Simulation summary

AuI4Li in P2_1/c, no. 14 by r2SCAN+rVV10 -> bulk modulus 17 GPa
HfN4U3 in P2/c, no. 13 by r²SCAN -> bulk modulus 197 GPa
SrMnO3 in Pm-3m by r²SCAN -> bulk modulus 193 GPa; vs measured: SrMnO3 (6-layer polytype, P63/mmc): bulk modulus 143.7 GPa (powder, synchrotron XRD in diamond anvil cell)
PrIrI in P-3m1 by r2SCAN+D4 -> bulk modulus 38 GPa
InTe3Y in Cmc2_1, no. 36 by r2SCAN+rVV10 -> bulk modulus 25 GPa
Y3Te4 in C2/m by r2SCAN+rVV10 -> bulk modulus 42 GPa
AgTiZr in I4mm, no. 107 by r²SCAN -> bulk modulus 113 GPa
WNi8 in I4/mmm by r²SCAN -> bulk modulus 241 GPa
CuTiV in P4/nmm, no. 129 by r²SCAN -> bulk modulus 128 GPa
Tl2CdSnTe4 in I-42m by r2SCAN+rVV10 -> bulk modulus 27 GPa
ScTe3 in P2_1/m, no. 11 by r2SCAN+rVV10 -> bulk modulus 28 GPa
C2TaU in R-3m, no. 166 by r²SCAN -> bulk modulus 224 GPa